Calculated properties

crystal	space group	case	observed	theory	remark	atomic volume [Å³/atom]
WGeSi	C2/m	-	-	DFT (r2SCAN)	-	14.2
Ta3AgAu	I4mm	-	-	PET-OMat-S (machine-learned potential)	-	17.9
In2S2Te	Immm	-	-	DFT (r2SCAN)	-	27.4
W2NbIr	Ama2	-	-	DFT-PBEsol	-	15.8
H6O2ICl	R3m	-1% biaxial strain in the (0001) plane	-	optB88-vdW	doubtful: it relaxed to a cell whose proportions differ from the given one's by over 8%	12.8
hexagonal ZrO	P-62m	+1.6% uniaxial strain along [1-100]	unstrained ZrO (Fm-3m): volume 12.33 Å³/atom (diffraction)	optPBE-vdW	-	13.2
ordered GaAs0.5Sb0.5	P3m1	at 8 GPa	-	GAM	-	24.7
Ta3Ni	P4/mmm	-	-	DFT (LDA)	-	15.5